DFT results

compound; space group; system; experiment; theory; remark; result
monoclinic Mo3S3SeTe2; Cm; -; -; PET-MAD-S 1.6+D3(BJ) (machine-learned potential); -; bulk modulus B 43 GPa
monoclinic MgSe2Te6Zn7; Cm; copper atom occupying a zinc lattice site (site 6 of 7), sublattice concentration 1/14; -; r²SCAN; -; "unit-cell parameter a 14.12 Å; length of lattice vector b 4.255 Å; unit-cell edge length c 14.79 Å; average nearest-neighbor distance at the 4-coordinate dopant site 2.518 Å; relative change in mean atomic volume -0.854 %"
triclinic Br3CsIn; P-1; -; -; GGA-PBEsol; -; mean atomic volume 41.7 Å^3/atom
tetragonal Al3Fe2Mn; P4/mmm; (101) facet, t_film = 10.8 Å; -; GGA-PBEsol; doubtful; spin polarisation near the Fermi level -33.42 %
cubic calcium pyroniobate; Fd-3m; potassium atom occupying a calcium lattice site, sublattice concentration 1/8; -; r²SCAN; -; "M_tot per cell 1 μB; maximum site-projected spin moment 0.447 μB"
tetragonal NbPt9Zn2; P4/mmm; neutral vacancy on the platinum sublattice (site 4 of 4), supercell size: 24 atoms, reference: pure elements; -; mBEEF; doubtful: it includes the strain energy of another functional's geometry; ΔEf 1.96 eV
orthorhombic zinc metatitanate; Cmc2_1; (010) facet, t_film = 13.7 Å; bulk ZnTiO3 (R-3): band gap = 3.06 eV; HISS; -; calculated lowest direct bandgap 4.758 eV
ZrCu6Ga6; C2/m; neutral Ga vacancy (site 1 of 3), 26-atom cell; -; LDA; -; N(E) within ~0.4 eV of EF 0.352 states/eV per atom
La2SbTe3; P4/nmm; (100) surface, 6.6 Å film; -; HSE06; doubtful: it includes the strain energy of another functional's geometry; specific surface energy 0.84 J/m^2
tetragonal Ag5MgZn; P4/mmm; -; -; r2SCAN+D3(BJ)-ATM; -; N(E) within ~0.4 eV of EF 0.296 states/eV per atom
Ba2CuF6; Cmce; -; volume = 15.09 Å³/atom (diffraction); r²SCAN; -; mean atomic volume 15.1 Å^3/atom
GeSi2; P63/mmc; neutral Ge interstitial, 36-atom cell, Si-rich; -; GAM; doubtful: it includes the strain energy of another functional's geometry; ΔEf 2.75 eV
tetragonal Al6CuRu7; P4/mmm; -; -; r²SCAN; -; enthalpy of formation -0.53 eV atom⁻¹
orthorhombic Ba2Bi2Mg; Ibam; -; -; PBE0; -; calculated VBM–CBM gap 1.71 eV
rhombohedral InScSe2; R3m; antimony atom occupying a selenium lattice site (site 1 of 2), sublattice concentration 1/26; -; GGA-PBEsol; -; N(E) within ~0.4 eV of EF 0.119 states/eV per atom
triclinic AgCdLiS2Se2Si; P1; -; -; MGGAC; -; median of the optical transition energies 6.943 eV
Pb5CdS3Se3; Pmm2; neutral Pb vacancy (site 4 of 5), 24-atom cell; -; vdW-DF3-opt2; -; "calculated largest gap near EF 0.764 eV; calculated energy separation between the highest filled and lowest empty states 0.000 eV"
trigonal CN3Nb3Zr; P3m1; phosphorus atom occupying a nitrogen lattice site (site 1 of 3), sublattice concentration 1/12; -; optB88-vdW; -; N(E) within ~0.4 eV of EF 0.397 states/eV per atom
BaReF6; R-3m; Mn substituting for Re, 1 in 8; -; HSE06; doubtful; calculated largest gap near EF 2.161 eV
orthorhombic CdMgO3Zn; Cmc2_1; -; -; HSE06; doubtful: it includes the strain energy of another functional's geometry; E_mix (ref. CdZn2O3 and CdMg2O3, both P21) -5.830 meV per atom
half-Heusler GeNiTi; -; -; -; GGA-PBEsol; -; "polycrystalline P-wave velocity 6.445 km/s; speed of sound (shear waves, polycrystal) 3.662 km/s; elastic Debye temperature θD 496.2 K"
tetragonal Li2LuS4Y; I-4m2; -; -; r²SCAN; -; mean atomic volume 20.0 Å^3/atom
trigonal AlAs2B3P2; P3m1; selenium atom occupying a phosphorus lattice site (site 1 of 2), sublattice concentration 1/8; -; TASK; -; N(E) within ~0.4 eV of EF 0.117 states/eV per atom
CrPd2O6; -; sheet; -; PBEsol+U; -; electron affinity (EA) 7.47 eV
orthorhombic alumina; Pbcn; zinc atom occupying an aluminum lattice site, sublattice concentration 1/16; -; r²SCAN; -; substitution energy E_sub 6.13 eV
orthorhombic BaO5RhSr2; Immm; (010) facet, t_film = 8.9 Å; -; r2SCAN+D3(BJ)-ATM; -; "N(E) within ~0.2 eV of EF 0.148 states/eV per atom; spin polarisation near the Fermi level -95.30 %; maximum site-projected spin moment 0.705 μB"
monoclinic Ca2HfSb4Zr; P2/m; selenium atom occupying an antimony lattice site (next to 3 Ca, 1 Hf and 2 Zr), sublattice concentration 1/16; -; r²SCAN; -; N(E) within ~0.4 eV of EF 0.241 states/eV per atom
Mg2SeTe; R-3m; (11-20) surface, 6.0 Å film; -; LDA; -; specific surface energy 0.91 J/m^2
orthorhombic MoSi8Ti6W; Cmmm; -; -; LDA; -; N(E) within ~0.4 eV of EF 0.629 states/eV per atom
Pb2CdS3; P-3m1; Br substituting for S (next to 3 Cd and 3 Pb), 1 in 27; -; MS0; doubtful: it includes the strain energy of another functional's geometry; substitution energy E_sub 0.39 eV
orthorhombic HfOTi2; Cmmm; (100) facet, t_film = 11.4 Å; -; optB86b-vdW+U; -; work function Φ 4.13 eV
tetragonal Mn2Ta3W; P4/mmm; (101) facet, t_film = 11.7 Å; -; GGA-PBEsol; -; "N(E) within ~0.2 eV of EF 0.807 states/eV per atom; spin polarisation near the Fermi level -0.92 %; maximum site-projected spin moment 3.139 μB"